{"compound": "SrIn7Sn4", "space_group": "P-1", "method": "r²SCAN", "mean atomic volume [Å3/atom]": 28.4}
{"compound": "CuGa3As2Te2", "space_group": "P-4m2, No. 115", "method": "r2SCAN+rVV10", "normalized first moment of the occupied As 4s projected density of states about the VBM [eV]": -11.67, "As 4p electron count per atom (filled states)": 3.6, "normalized first moment of the occupied As 4p projected density of states about the VBM [eV]": -3.78, "Te 5s electron count per atom (filled states)": 1.7, "normalized first moment of the occupied Te 5s projected density of states about the VBM [eV]": -11.89, "Te 5p electron count per atom (filled states)": 4.4}
{"compound": "CsNiCl3", "space_group": "P6_3/mmc, No. 194", "method": "HSE", "calculated minimum direct band gap [eV]": 4.47, "observed": "optical gap 3.51 eV (powder, diffuse reflectance)"}
{"compound": "TlPbGeTe3", "space_group": "P2_1/m, No. 11", "method": "r2SCAN+rVV10", "formation energy from the elements [eV/atom]": -0.22}